Formula	Space group	Method	Heat of formation [eV atom⁻¹]	measured
Ca2SnPF3	P-3m1	r2SCAN meta-GGA	-2.93	-
cubic perovskite barium zirconate	-	r²SCANh	-3.62	formation enthalpy = -1780 kJ/mol, or -3.689 eV/atom (298 K, Barin's thermochemical tables)
lanthanum scandium hafnium oxide (LaScHfO5)	Cc	r2SCAN meta-GGA	-3.60	-
YMo6Se8	R-3	r2SCAN meta-GGA	-0.84	-
thallium silicide (Tl5Si2)	Imma	r2SCAN meta-GGA	0.04	-
CuSiO3	Pbca	r²SCAN+U+rVV10	-2.14	-
palladium tin sulfide (Pd3Sn2S2)	R-3m	r²SCAN+rVV10	-0.45	-
strontium yttrium silicide (Sr3Y2Si3)	P21/c	r2SCAN meta-GGA	-0.59	-